DFT results

When Pd2BiAs (space group P-6m2) is calculated with DFT (PBE), the lowest Γ-point phonon frequency excluding acoustic modes (imaginary reported as negative) is 76.13 cm-1.
When tetragonal GeSi7 (space group P-4m2) is calculated with PBE0, the computed lowest direct band-gap energy E_dir is 1.983 eV.
When TiSi3O8 (space group P3) (at 1.5 GPa) is calculated with rigid-ion Morse (force field), the atomic volume is 17.6 A^3/atom.
We ran DFT (r2SCAN) on hexagonal WO3 (space group P6/mmm) (remark: doubtful) and found that its a is 7.404 Å and its min. NN distance for W is 1.904 Å. As measured, WO3 (P6/mmm) has a = 7.298, c = 3.899 Å (powder, diffraction).